DFT results

In the lab, Cu2GeSe3 (Cc) shows a formation enthalpy of -173.9 kJ/mol (powder, 298 K, EMF with a solid Cu+ electrolyte). According to HSE06, Cu2GeSe3 in P31m (remark: doubtful: it includes the strain energy of another functional's geometry) has a ΔEf of -0.2 eV per atom. According to r2SCAN+SOC, SrCa3Cu2 in P4mm has a ΔEf of 0.0 eV per atom. According to PET-MAD-S 1.6 (machine-learned potential), SrMgZn4 in P6/mmm has a ΔEf of -0.3 eV per atom. According to r2SCAN+rVV10, Sc3CoAl3Si2 in P-62m has a ΔEf of -0.8 eV per atom. At the MACE-MPA-0 (machine-learned potential) level, Zr3PtCu2Al3 in P-62m shows a ΔEf of -0.6 eV per atom. According to SevenNet-l3i5 (machine-learned potential), Mg2CoPtCu4 in I4/mmm (remark: not the ground state) has a ΔEf of -0.1 eV per atom. At the rVV10 level, ScBi3Se4Te2 in Cm shows a ΔEf of -0.6 eV per atom. According to MS2, SrCa2P2 in P-3m1 has a ΔEf of -1.2 eV per atom.